Simulation summary

DFT-PBEsol gives Cu$_{6}$GaSn (Pmm2, orthorhombic) (+1.6% equibiaxial strain in (001), other strain components zero) (remark: doubtful: the k-mesh, or the interpolation on it, may be too coarse) an average DOS within approximately ±0.2 eV of the Fermi level of 0.294 states/eV per atom.

GFN1-xTB (tight binding) gives Ge (Ia-3) an average DOS within approximately ±0.2 eV of the Fermi level of 0.168 states/eV per atom, an isotropic shear modulus μ (Hill approximation) of 33.69 GPa, a VRH-averaged elastic modulus E of 85.80 GPa, an energy with respect to the hexagonal diamond structure of 129.8 meV atom⁻¹, a polycrystalline Poisson's ratio ν (Hill average) of 0.273 and an estimated Vickers hardness (empirical correlation) of 5.088 GPa. In the lab, Ge (Fd-3m) shows a shear modulus of 53.82 GPa (298 K, quasi-isotropic), a Young's modulus of 131.9 GPa (298 K), a Poisson's ratio of 0.27 (298 K) and a microindentation hardness of 800 kgf/mm² (single crystal).

DFT-PBE gives Cd$_{3}$Zn$_{3}$C$_{2}$Te$_{2}$ (Cmm2, orthorhombic) ((001) in-plane biaxial strain of +1.2%) (remark: doubtful) an average DOS within approximately ±0.2 eV of the Fermi level of 0.225 states/eV per atom.

DFT-PBE gives SnGe (R-3m) (+3% biaxial strain in the (0001) plane, other dimensions held) an average DOS within approximately ±0.2 eV of the Fermi level of 0.191 states/eV per atom and an average band velocity magnitude at E$_{F}$ of 4.894 10⁵ m/s.

DFT-PBEsol predicts that copper gallium oxide (R3m, rhombohedral) (uniaxial [11$\bar{2}$0] strain of +0.75%) has an average DOS within approximately ±0.2 eV of the Fermi level of 0.353 states/eV per atom, a strain energy per atom of 0.138 meV atom⁻¹ and a uniaxial stress (tension positive) of 0.555 GPa.

GFN1-xTB (tight binding) predicts that Si$_{2}$CGe (Cm, monoclinic) ((001) in-plane biaxial strain of -0.5%) has an average DOS within approximately ±0.2 eV of the Fermi level of 0.360 states/eV per atom, a strain energy per atom of 0.221 meV atom⁻¹ and an average in-plane stress (tensile positive) of -0.552 GPa.

DFT (r2SCAN) predicts that Cu$_{5}$NiSn$_{2}$ (Amm2, orthorhombic) ((010) in-plane biaxial strain of -1%) has an average DOS within approximately ±0.2 eV of the Fermi level of 0.381 states/eV per atom and an average in-plane stress (tensile positive) of -1.402 GPa.

DFT (r2SCAN) predicts that VNbO$_{4}$ (Cmmm, orthorhombic) (+3% equibiaxial strain in (001), other strain components zero) has an average DOS within approximately ±0.2 eV of the Fermi level of 0.310 states/eV per atom, a spin polarisation near the Fermi level of 98.32 %, a maximum site-projected spin moment of 1.821 μ_B, a strain energy per atom of 28.38 meV atom⁻¹ and an average in-plane stress (tensile positive) of 12.24 GPa.

RPBE+SOC predicts that SnSiGe2 (R3m) has an average DOS within approximately ±0.2 eV of the Fermi level of 0.048 states/eV per atom.

DFT (LDA) predicts that NbCoSi (P-62m) has an average DOS within approximately ±0.2 eV of the Fermi level of 0.841 states/eV per atom.

DFT-PBEsol predicts that MnPb (P2$_{1}$3, cubic) (remark: doubtful) has an average DOS within approximately ±0.2 eV of the Fermi level of 0.943 states/eV per atom.

DFT-PBEsol gives ReSSe (R3m, rhombohedral) (at the lattice parameters of HfSSe) an average DOS within approximately ±0.2 eV of the Fermi level of 0.557 states/eV per atom and an average band velocity magnitude at E$_{F}$ of 3.381 10⁵ m/s.

LAK predicts that LaRhGe$_{3}$ (I4mm, tetragonal) has an average DOS within approximately ±0.2 eV of the Fermi level of 0.300 states/eV per atom.

DFT-PBEsol gives CSi5 (I-4m2) (+2.25% shear strain between [100] and [001]) an average DOS within approximately ±0.2 eV of the Fermi level of 0.067 states/eV per atom, a strain energy per atom of 2.213 meV atom⁻¹ and a shear stress component of 1.932 GPa.

DFT-PBE gives Li2I3 (R-3c) an average DOS within approximately ±0.2 eV of the Fermi level of 0.971 states/eV per atom.

DFT (LDA) gives a sheet of Hf2Te3S3 (+3% biaxial strain in its plane) an average DOS within approximately ±0.2 eV of the Fermi level of 0.202 states/eV per atom.

DFT (r2SCAN) predicts that Pd$_{2}$GeIn (C222, orthorhombic) (pressurized to 10 GPa) has an average DOS within approximately ±0.2 eV of the Fermi level of 0.433 states/eV per atom and an average band velocity magnitude at E$_{F}$ of 6.398 10⁵ m/s.

DFT-PBE predicts that IrRhCo2 (P3m1) (remark: doubtful: the average over energy may be far from the value at the Fermi level itself, and can even change the other way) has an average DOS within approximately ±0.2 eV of the Fermi level of 1.053 states/eV per atom.

DFT (r2SCAN) gives HfTiIr2Si4 (Pm) (-1% uniaxial strain along [010]) an average DOS within approximately ±0.2 eV of the Fermi level of 0.491 states/eV per atom, a strain energy per atom of 0.692 meV atom⁻¹ and a uniaxial stress (tension positive) of -1.490 GPa.

AM05 predicts that CoCu (P3m1, trigonal) ((0001) in-plane biaxial strain of +0.5%) has an average DOS within approximately ±0.2 eV of the Fermi level of 0.840 states/eV per atom, a spin polarisation near the Fermi level of -59.29 % and a maximum site-projected spin moment of 1.651 μ_B.

MS2 predicts that TiTaW$_{2}$N$_{4}$ (P2/m, monoclinic) (pressurized to 2.5 GPa) has an average DOS within approximately ±0.2 eV of the Fermi level of 0.515 states/eV per atom.

DFT-PBE gives TiGeSi (F222, orthorhombic) (uniaxial [100] strain of +3%) an average DOS within approximately ±0.2 eV of the Fermi level of 0.346 states/eV per atom.

WC predicts that CoPt$_{2}$Ni (P3m1, trigonal) has an average DOS within approximately ±0.2 eV of the Fermi level of 1.158 states/eV per atom, an average band velocity magnitude at E$_{F}$ of 3.208 10⁵ m/s, a spin polarisation near the Fermi level of -64.91 % and a maximum site-projected spin moment of 1.964 μ_B.

rev-vdW-DF2 gives Hf$_{2}$ZrTi$_{2}$N$_{5}$ (Cm, monoclinic) ((010) in-plane biaxial strain of +2.4%) an average DOS within approximately ±0.2 eV of the Fermi level of 0.409 states/eV per atom.

DFT-PBEsol gives ZrTa$_{4}$C$_{5}$ (R$\bar{3}$m, rhombohedral) (uniaxial [0001] strain of +1.6%) an average DOS within approximately ±0.2 eV of the Fermi level of 0.287 states/eV per atom, a strain energy per atom of 3.898 meV atom⁻¹ and a uniaxial stress (tension positive) of 6.914 GPa.

r2SCAN+rVV10 predicts that HfZrCrN$_{3}$ (P3m1, trigonal) has an average DOS within approximately ±0.2 eV of the Fermi level of 0.294 states/eV per atom, a spin polarisation near the Fermi level of -9.37 % and a maximum site-projected spin moment of 2.447 μ_B.

revTPSS gives Pt$_{2}$Al$_{3}$ (P$\bar{3}$m1, trigonal) (pressurized to 8 GPa) an average DOS within approximately ±0.2 eV of the Fermi level of 0.170 states/eV per atom.

TPSS predicts that Hf$_{2}$Ti$_{2}$MoN$_{5}$ (R3m, rhombohedral) has an average DOS within approximately ±0.2 eV of the Fermi level of 0.437 states/eV per atom.

DFT (LDA) gives NaCl-type thulium arsenide (remark: doubtful) an average DOS within approximately ±0.2 eV of the Fermi level of 2.365 states/eV per atom.

DFT-PBEsol predicts that TiPtSi$_{2}$ (P2$_{1}$/m, monoclinic) (+2.25% equibiaxial strain in (001), other strain components zero) has an average DOS within approximately ±0.2 eV of the Fermi level of 0.379 states/eV per atom, a strain energy per atom of 15.81 meV atom⁻¹ and an average in-plane stress (tensile positive) of 7.137 GPa.

DFT (r2SCAN) gives platinum an average DOS within approximately ±0.2 eV of the Fermi level of 1.754 states/eV per atom, an average band velocity magnitude at E$_{F}$ of 4.270 10⁵ m/s, an isotropic shear modulus μ (Hill approximation) of 53.22 GPa, a VRH-averaged elastic modulus E of 149.9 GPa, a C11 of 331.4 GPa and a C12 of 243.4 GPa. In experiments on it, the shear modulus is 61 GPa (fcc), the Young's modulus is 172 GPa (fcc), the C11 is 348.7 GPa (single crystal, 300 K, inelastic X-ray scattering) and the C12 is 251 GPa (fcc).

DFT-PBE gives Ga$_{2}$InBi$_{3}$ (P$\bar{3}$m1, trigonal) (remark: doubtful: the k-mesh, or the interpolation on it, may be too coarse) an average DOS within approximately ±0.2 eV of the Fermi level of 0.539 states/eV per atom.